Simulation summary

At the PET-OMAD-S (machine-learned potential) level, InGa2AlP4 in Cm shows a volume per atom of 21.4 Å3/atom. At the RPA@r2SCAN level, AgLiS in F-43m (remark: doubtful: it includes the strain energy of another functional's geometry) shows a heat of formation of -0.64 eV atom⁻¹. At the DFT (r2SCAN) level, TaPt in P4/nmm shows a bulk resistivity at room temperature of 14.0 uOhm cm. According to DFT-LDA, ordered In$_{0.2}$Al$_{0.8}$Sb in I-4 has a hole effective mass (harmonic mean over directions) of 0.150 m_0. At the hybrid DFT (HSE06) level, CaZrO3 in R-3 shows a volume per atom of 13.6 Å3/atom. In the lab, CaZrO3 (Pm-3m) shows a volume of 12.99 Å³/atom (diffraction). According to hybrid DFT (HSE06), Al4SbAsBi2 in I-4 has a CBM effective mass of 0.08 m_0. At the DFT-LDA level, Ru$_3$TaW in Cmcm shows a volume per atom of 14.8 Å3/atom. According to HSEsol, Ge$_2$Ti$_2$VZr in P-4m2 has an incompressibility of 145 GPa. According to hybrid DFT (HSE06), Pb2Zn2Se3Te in R3m has a heat of formation of -0.53 eV atom⁻¹. According to mBEEF, F$_6$PdSn in R-3 has a heat of formation of -2.09 eV atom⁻¹. According to hybrid DFT (HSE06), elpasolite Cs$_2$F$_6$NaY has a volume per atom of 18.9 Å3/atom. According to MACE-MPA-0 (machine-learned potential), Ba$_2$HgO$_3$ in R-3m has an incompressibility of 57 GPa. At the DFT-LDA level, MgHg3S4 in P3m1 shows a heat of formation of -0.57 eV atom⁻¹. According to hybrid DFT (HSE06), tetragonal SiS2 in I-42d (+1.6% biaxial strain in the (001) plane, other dimensions held) has a computed band-gap energy of 4.36 eV. According to M05, AlHgPSe in R3m has a computed band-gap energy of 2.61 eV. According to hybrid DFT (HSE06), AlCo$_2$Cu$_2$ in I4/mmm has a computed band-gap energy of 0.00 eV.